DFT results

intermetallic CrNi5 in No. 65 by DFT (LDA) -> net moment 0.23 μB/atom
tantalum titanium germanide Ta2Ti3Ge in No. 166 by DFT-PBEsol -> resistivity times mean free path, ρλ (in the basal plane) 13.69 10⁻¹⁶ Ω m², resistivity times mean free path, ρλ (along c) 14.57 10⁻¹⁶ Ω m², Poisson's ratio (Hill average) 0.362, longitudinal speed of sound in a polycrystal 4.674 km/s, transverse speed of sound in a polycrystal 2.172 km/s, elastic Debye temperature 288.1 K
BiNbO4 in Cmc21, +1.5% uniaxial strain along [010] by SevenNet-0 (machine-learned potential) -> volume 14.7 Å³/atom; vs observed: unstrained BiNbO4 (P-1): volume 13.55 Å³/atom (diffraction)
inverse Heusler Mn2RuSn in F-43m by TM -> volume 15.1 Å³/atom
Sr4As2HBr in No. 166 by PET-OMAD-S+D3(BJ) (machine-learned potential) -> shear modulus (Hill average) 20.24 GPa, Young's modulus (Hill average) 49.84 GPa, elastic constant C11 63.04 GPa, elastic constant C12 22.61 GPa, elastic constant C13 21.52 GPa, elastic constant C33 34.17 GPa
LaCN2Br in P21/m by DFT-PBEsol -> static permittivity 14.2
scandium zinc oxide Sc2ZnO4 in No. 160, at p = 4 GPa by PET-OMat-S (machine-learned potential) -> mean lattice thermal conductivity at 300 K 6.949 W/(m K), lattice thermal conductivity across the c axis at 300 K 8.240 W/(m K), lattice thermal conductivity along the c axis at 300 K 4.368 W/(m K), mean lattice thermal conductivity at 300 K with a single isotope of each element 7.028 W/(m K)
ordered Ga0.25In0.75As in No. 10, at p = 6 GPa by hybrid DFT (HSE06) -> density of states within about 0.2 eV of the Fermi level 0.259 states/eV per atom
LiH4WNS4 in No. 82 by evGW0@r2SCAN -> calculated smallest direct gap 4.084 eV
gadolinium aluminum oxide GdAlO3 in No. 167 by hybrid DFT (HSE06) -> calculated band gap 6.39 eV; vs observed: GdAlO3 (Pnma): optical gap 7.08 eV (host exciton energy)
CaNiCN in P4/nmm by DFT-PBEsol -> calculated band gap 0.00 eV
copper zinc hafnium sulfide Cu2ZnHfS4 in No. 121 by DFT-PBEsol -> calculated smallest direct gap 1.233 eV